Task: estimate the optB88-vdW result for SrGa2As2 (P63/mmc).
Answer: atomic volume 25.4 Å³/atom

Task: estimate the sX-LDA result for C$_{14}$H$_{24}$Ge$_{2}$ (#12) (external pressure of 1 GPa).
Answer: theoretical minimum direct band gap 5.171 eV

Task: estimate the SCAN result for TaNb3N4 (P21/m) (at 3 GPa).
Answer: theoretical band gap 0.00 eV

Q: What does PBE0 give for ordered InGaTe$_{1.5}$Se$_{1.5}$ (#8)?
A: The theoretical band gap is 1.67 eV.

Task: estimate the r²SCAN+D3(BJ) result for C$_{2}$H$_{6}$Cd (#14) (+6.75% [010]/[100] shear strain) (remark: doubtful).
Answer: CBM effective mass 1.04 m_e

Q: What does DFT (r2SCAN) give for ordered MgS$_{0.5}$Se$_{0.5}$ (#59)?
A: The ρ is 3.499 g/cc, the ⟨d$_{NN}$⟩ is 2.621 Å, the a-axis lattice constant is 3.763 Å, the unit-cell edge length b is 5.338 Å, the c lattice constant is 7.543 Å and the average nearest-neighbor distance at the 6-coordinate Mg site is 2.666 Å.

Task: estimate the hybrid DFT (HSE06) result for LiZr$_{4}$In (#65).
Answer: theoretical band gap 0.00 eV

Q: What does AM05 give for NbRu$_{2}$Al (#123) (ε$_{biax}$ = -1.5% in the (100) plane)?
A: The DOS within ~0.2 eV of E$_{F}$ is 0.305 states/eV per atom, the average band velocity magnitude at E$_{F}$ is 4.514 10⁵ m/s, the strain-induced change in total energy is 9.784 meV/atom and the mean biaxial stress (tension positive) is -7.055 GPa.

Q: What does SCAN give for Hf$_{3}$Rh$_{2}$CoAl$_{3}$ (#189)?
A: The DOS within ~0.2 eV of E$_{F}$ is 0.639 states/eV per atom.

Q: What does hybrid DFT (HSE06) give for Hf$_{4}$MnGa (#124)?
A: The DOS within ~0.4 eV of E$_{F}$ is 0.710 states/eV per atom.

Q: What does DFT (r2SCAN) give for gamma-ZrH (ε$_{biax}$ = +0.8% in the (001) plane)?
A: The atomic volume is 13.2 Å³/atom.
In the lab, unstrained ZrH (P42/mmc) shows a volume of 13.01 Å³/atom (diffraction).

Q: What does hybrid DFT (HSE06) give for Pd$_{5}$AuSn$_{3}$ (#193) (external pressure of 2.5 GPa)?
A: The atomic volume is 16.8 Å³/atom.

Task: estimate the DFT-PBEsol result for Lu$_{4}$Sc$_{2}$IrO$_{12}$ (#1).
Answer: maximum spin magnetic moment on a single atom 1.264 μB

Q: What does MACE-MPA-0 (machine-learned potential) give for SrLi$_{2}$O$_{2}$ (#141)?
A: The stiffness matrix element C44 is 36.96 GPa, the Poisson's ratio (Voigt–Reuss–Hill average) is 0.252, the longitudinal sound speed in the polycrystalline material is 5.897 km/s, the transverse sound velocity v$_{t}$ of the polycrystalline aggregate is 3.397 km/s and the elastic-constant Debye temperature T$_{D}$ is 464.9 K.

Task: estimate the DFT (r2SCAN) result for Pd$_{4}$In (#74).
Answer: ρ 11.23 g/cc, ⟨d$_{NN}$⟩ 2.665 Å, a-axis lattice constant 4.332 Å, unit-cell edge length b 5.454 Å, c lattice constant 13.53 Å and avg. 1NN shell distance (Pd site) 2.831 Å

Task: estimate the DFT (r2SCAN) result for TaMo2CN2 (P3m1).
Answer: atomic volume 10.5 Å³/atom

Q: What does r²SCAN-L give for MgHgZn2Te4 (C2) (remark: doubtful: it includes the strain energy of another functional's geometry)?
A: The relative energy vs. I$\bar{4}$2m ordering is -6.559 meV/atom.

Q: What does hybrid DFT (HSE06) give for HgTe (#154) (-3.6% [0001] uniaxial strain, lateral dimensions fixed)?
A: The theoretical band gap is 1.14 eV.
In the lab, unstrained HgTe (zincblende, F-43m) shows a band gap of 0.0 eV (298 K, zero-gap, direct).

Q: What does MACE-MPA-0 (machine-learned potential) give for W$_{3}$Se$_{4}$ (#148)?
A: The lowest ω$_{opt}$(Γ) (< 0 if imaginary) is 59.36 cm-1.

Task: estimate the PET-OMat-S (machine-learned potential) result for MoCo7 (P-6m2).
Answer: polycrystalline shear modulus in the Voigt-Reuss-Hill approximation 102.3 GPa, E$_{VRH}$ 257.5 GPa, stiffness matrix element C11 325.6 GPa, stiffness matrix element C12 127.2 GPa, stiffness matrix element C13 85.10 GPa and stiffness matrix element C33 355.0 GPa

Task: estimate the DFT-PBEsol result for Ti3Rh2NiGa2Al (Amm2).
Answer: atomic volume 14.3 Å³/atom

Q: What does PET-OMat-S (machine-learned potential) give for NaGeBiTe3 (P3m1)?
A: The stiffness matrix element C44 is 14.91 GPa, the Poisson's ratio (Voigt–Reuss–Hill average) is 0.290, the longitudinal sound speed in the polycrystalline material is 2.916 km/s, the transverse sound velocity v$_{t}$ of the polycrystalline aggregate is 1.586 km/s and the elastic-constant Debye temperature T$_{D}$ is 166.4 K.

Task: estimate the PBEsol+DMFT result for SnNb$_{3}$Se$_{6}$Te$_{2}$ (#156) (external pressure of 4.5 GPa).
Answer: theoretical band gap 0.00 eV

Q: What does rMS-RPBEl give for Ti$_{3}$Co$_{4}$Pt (#166)?
A: The ΔH$_{f}$ is -0.46 eV per atom.